InGaAlAs₃, (010)-oriented slab, t_film ≈ 10 Å, surface ∥ parent {100}_tet, P replacing the outermost As; PBE+D3; calculated smallest valence-to-conduction band gap at the same k-point: 0.956 eV
(100) InAl₂PAs₂ surface (space group No. 44), film 4.1 angstroms in thickness; PBE+D4; calculated smallest valence-to-conduction band gap at the same k-point: 2.027 eV
(001) ordered Zr₀.₅Ti₀.₅O₂ surface (space group No. 4), film 10.3 angstroms in thickness; HSE; calculated smallest valence-to-conduction band gap at the same k-point: 3.930 eV; vs observed: bulk Zr0.5Ti0.5O2 (alloy, Pbcn): band gap = 3.65 eV (diffuse reflectance at room temperature)
4H-PbI2 (space group P63mc); PBE0@PBE; calculated smallest valence-to-conduction band gap at the same k-point: 3.615 eV; vs observed: PbI2 (P63mc): band gap = 2.46 eV (nanostructure, 6 nm, band-edge photoluminescence peak wavelength)
Ge5SSe2Te2 (space group Cm), (010) surface, 6.0 Å film; optB88-vdW (remark: doubtful: the cell's symmetry or starting geometry may have kept it from a lower structure); calculated smallest valence-to-conduction band gap at the same k-point: 0.689 eV
Sb₃GaSe₄Te₂ (space group No. 8), isolated sheet, 2-layer; DFT-LDA (remark: doubtful: the gap is so narrow that the bands may be crossed or inverted); calculated smallest valence-to-conduction band gap at the same k-point: 0.420 eV
(11-20) MgGeN₂ surface (space group No. 156), film 12.8 angstroms in thickness; PBE0@PBE; calculated smallest valence-to-conduction band gap at the same k-point: 2.632 eV; vs observed: MgGeN2 (Pna21): band gap = 4.28 eV (film, optical transmittance)
WMo2S6 (space group Cm), sheet, 2 layers; PBE+D3(BJ); calculated smallest valence-to-conduction band gap at the same k-point: 1.565 eV
portlandite (CaH₂O₂); PBE0@PBE; calculated smallest valence-to-conduction band gap at the same k-point: 6.920 eV
SnPtS2Se2 (space group P2/m); PBE+D3(BJ); calculated smallest valence-to-conduction band gap at the same k-point: 0.618 eV
YNbO4 (space group P2/c), (001) surface, 10.5 Å film; PBE0@PBE; calculated smallest valence-to-conduction band gap at the same k-point: 6.337 eV; vs observed: bulk YNbO4 (monoclinic fergusonite, C2/c): band gap = 4.55 eV (powder, UV-vis diffuse reflectance)
In4TeSeS2 (space group Cm), sheet, 1 layer; PBE0@PBE; calculated smallest valence-to-conduction band gap at the same k-point: 2.814 eV